Benchmark for Sr2H3B5O11 (C2)

### Volume
| source | value | notes |
|---|---|---|
| r2SCAN | 9.86 Å³/atom | calculated |
| lab | 9.86 Å³/atom | 296 K, diffraction |